Relaxed structures from a DFT study of GaN (P63mc) with Al on 6.25% of the Ga sites (2.7×10²¹ cm⁻³); periodic array of neutral dopants, at the undoped r2SCAN lattice

They can include metastable forms, forms that only their symmetry keeps from distorting, and reference structures, such as a clean host or a free molecule. Many lattices were held, and may come from another functional.

A doped cell (AlGa15N16), relaxed in r2SCAN on the undoped crystal's lattice:
{"group": "P3m1", "cell": {"a": 6.368, "c": 10.369}, "sites": [["Al", "1b", "1/3", "2/3", 0.5002], ["Ga", "1a", 0, 0, 0.25], ["Ga", "1a", 0, 0, 0.7502], ["Ga", "1b", "1/3", "2/3", 0.9999], ["Ga", "3d", 0.0006, 0.5003, 0.7487], ["Ga", "3d", 0.0013, 0.5006, 0.251], ["Ga", "3d", 0.3335, 0.1667, 0.5001], ["Ga", "3d", 0.3338, 0.1669, 0.0001], ["N", "1a", 0, 0, 0.0613], ["N", "1a", 0, 0, 0.5619], ["N", "1b", "1/3", "2/3", 0.3171], ["N", "1b", "1/3", "2/3", 0.8116], ["N", "3d", 0.0005, 0.5002, 0.0622], ["N", "3d", 0.0076, 0.5038, 0.5595], ["N", "3d", 0.3333, 0.1666, 0.3117], ["N", "3d", 0.334, 0.167, 0.811]]}
